Computed values

According to r2SCAN, niobium indium carbide MAX phase (P6_3/mmc) has a volume of 15.8 Å³ per atom.
According to PBEsol, cubic aluminum monophosphide (ε_[111] = -1%, uniaxial) has a volume of 20.3 Å³ per atom.
According to PET-OMAD-S (machine-learned potential), C2 Si1 W1 (P6_3mc) has a volume of 11.5 Å³ per atom.
At the r2SCAN level, Pd2 Si2 Y1 (I4/mmm) shows a volume of 17.0 Å³ per atom.
Experiment gives unstrained NaNO2 (Imm2) a volume of 13.83 Å³/atom (diffraction). At the LDA level, ferroelectric sodium nitrite (-0.5% biaxial strain parallel to (010)) shows a volume of 12.0 Å³ per atom.
According to PBE, S1 Te1 Zn2 (P-4m2) has a volume of 24.5 Å³ per atom.
Experimentally, Ni1 Si1 Ti1 (Pnma) at ambient pressure has a volume of 13.19 Å³/atom (diffraction). According to PET-OMat-S (machine-learned potential), Ni1 Si1 Ti1 (F-43m) (pressurized to 10 GPa) has a volume of 13.6 Å³ per atom.
When unstrained ZrPtGe (Pnma) is measured, the volume is 16.91 Å³/atom (295 K, diffraction). According to PBE, ZrPtGe (F-43m) (+2% biaxial strain in the (111) plane) has a volume of 20.3 Å³ per atom.